Simulation summary

PBEsol predicts that tetragonal Zr4Au (space group I4/mmm, tetragonal) has a lowest optical phonon at the zone centre (negative if imaginary) of 68.36 cm⁻¹, a resistivity from phonons at 300 K (in the basal plane) of 53.78 μΩ cm, a resistivity from phonons at 300 K (along c) of 69.96 μΩ cm, an electron-phonon coupling constant λ of 0.649 and an electrons' mean free path at 300 K of 3.379 nm.
PBEsol gives Ba2TiSnSe6 (space group Fm-3m) a lowest optical phonon at the zone centre (negative if imaginary) of -89.32 cm⁻¹.
r2SCAN gives cubic W6IrNi (space group Pm-3, cubic) a volume of 15 Å³/atom.
PBEsol predicts that cubic NbRhSi (space group F-43m, cubic) (remark: doubtful) has a mean electronic relative permittivity of 23.02 and a long-wavelength refractive index (mean over directions) of 4.798.
PET-OMAD-S (machine-learned potential) gives trigonal HgCdS2 (space group P3m1, trigonal) an elastic constant C44 of 12.39 GPa, a Poisson's ratio (Hill average) of 0.385, a longitudinal speed of sound in a polycrystal of 3.554 km/s, a transverse speed of sound in a polycrystal of 1.538 km/s and an elastic Debye temperature of 176.8 K.
PBEsol predicts that tetragonal Sr2AlBiO6 (space group I4/m, tetragonal) has a lowest optical phonon at the zone centre (negative if imaginary) of -49.81 cm⁻¹.
rVV10 gives rhombohedral SrCdAsI (space group R-3m, rhombohedral) an elastic constant C13 of 14.25 GPa, an elastic constant C33 of 36.00 GPa, an elastic constant C44 of 9.71 GPa and a Poisson's ratio (Hill average) of 0.279.
r2SCAN predicts that LaAuF6 (space group Fm-3m) has an energy of formation of -2.5 eV/atom.
optB86b-vdW gives cubic Ir4Sn3Pb5 (space group P-43m, cubic) a shear modulus (Hill average) of 27.05 GPa, a Young's modulus (Hill average) of 74.54 GPa, a highest zone-centre vibration of the computed cell of 150.3 cm⁻¹, a Poisson's ratio (Hill average) of 0.378, a longitudinal speed of sound in a polycrystal of 3.291 km/s and a transverse speed of sound in a polycrystal of 1.457 km/s.
PBEsol+DMFT predicts that tetragonal BaFe2Sb2 (space group I4/mmm, tetragonal) (remark: not the ground state) has a largest lasting moment of a d shell in the paramagnet of 1.757 μB, a largest instantaneous moment of a d shell of 2.295 μB and a mass enhancement of the quasiparticles of 3.732.
r2SCAN predicts that CoSn2 (space group I4/mcm) (+3% uniaxial strain along [110]) has a lowest optical phonon at the zone centre (negative if imaginary) of 95.59 cm⁻¹.
r2SCAN predicts that D022 NbAl3 has a volume of 16 Å³/atom.
HSE06 predicts that trigonal Li3AgAu2At6 (space group P31m, trigonal) has a volume of 37 Å³/atom.
PBEsol predicts that TaNiP (space group P-6m2) (remark: without LO-TO splitting) has a top optical phonon of 497 cm-1.
PBEsol gives orthorhombic GeSi3 (space group Pmmn, orthorhombic) (+1.5% (001) biaxial strain) an energy relative to the unstrained cell of 4.482 meV/atom and a mean in-plane stress, positive in tension of 2.281 GPa.
TASK predicts that MgAl2Se4 (space group Cccm) has a mean electron mass of 0.45 m_e.
r2SCAN predicts that In2O3 (space group Pbcn) has a lattice constant a of 7.974 Å, a lattice constant b of 5.516 Å, a lattice constant c of 5.611 Å, a density of 7.471 g/cm³ and a mean distance to the nearest neighbour of 2.142 Å. As measured, it has a = 7.929, b = 5.482, c = 5.59 Å (powder, on the paper's own axes). As measured, In2O3 (phase not stated) has a density of 7.179 g/cm³ (cubic).
GW (G₀W₀@r2SCAN) gives tetragonal HgZnTe2 (space group P-4m2, tetragonal) a calculated band gap of 0.8 eV.
LDA gives MgAl2S4 (space group P-42m) an energy of formation of -1.3 eV/atom.
r2SCAN gives Zn2Ga2O5 (space group R3m) (+1.5% biaxial strain in the (10-10) plane) a volume of 11 Å³/atom.
HSE06+D3(BJ) gives LuBrI2 (space group P21/m) (+1.5% biaxial strain in the (010) plane) a calculated smallest direct gap of 3.386 eV, an energy relative to the unstrained cell of 1.247 meV/atom and a mean in-plane stress, positive in tension of 0.365 GPa.
OFR2 gives cubic Ba2TiGeO6 (space group Fm-3m, cubic) a volume of 12 Å³/atom.
PBEsol+DMFT gives trigonal ZrHfNbN3 (space group P3m1, trigonal) a largest lasting moment of a d shell in the paramagnet of 0.102 μB, a largest instantaneous moment of a d shell of 1.605 μB and a mass enhancement of the quasiparticles of 1.055.
MACE-MPA-0 (machine-learned potential) predicts that WO3 (space group P-421m) (+0.75% biaxial strain in the (001) plane) (remark: doubtful; without LO-TO splitting) has a top optical phonon of 966 cm-1.
r2SCAN gives tetragonal FrGaO2 (space group I-42d, tetragonal) (-3.6% (001) biaxial strain, out-of-plane dimension fixed) a calculated band gap of 4.0 eV.
r2SCAN predicts that monoclinic InAl4As2Sb3 (space group Cm, monoclinic) has a calculated smallest direct gap of 1.293 eV.
PBEsol gives TiNbC2 (space group R3m) a lowest optical phonon at the zone centre (negative if imaginary) of 201.7 cm⁻¹.
PBEsol gives trigonal CdHg5Te6 (space group P3m1, trigonal) (-1.6% uniaxial strain parallel to [0001]) an energy relative to the unstrained cell of 1.295 meV/atom and a uniaxial stress, positive in tension of -0.779 GPa.
SevenNet-l3i5 (machine-learned potential) predicts that cubic Li6AsO5I (space group F-43m, cubic) (remark: without LO-TO splitting) has a top optical phonon of 766 cm-1.
OFR2 gives trigonal LaPtBiO6 (space group P312, trigonal) a calculated smallest direct gap of 1.656 eV.
LDA gives TiCoPtCu (space group F-43m) (remark: doubtful: it includes the strain energy of another functional's geometry) an energy of formation of -0.4 eV/atom.
PBEsol gives hexagonal Ti6PtSn2 (space group P-62m, hexagonal) an elastic constant C33 of 156.4 GPa, an elastic constant C44 of 80.66 GPa, a Poisson's ratio (Hill average) of 0.313, a longitudinal speed of sound in a polycrystal of 5.245 km/s, a transverse speed of sound in a polycrystal of 2.736 km/s and an elastic Debye temperature of 349.9 K.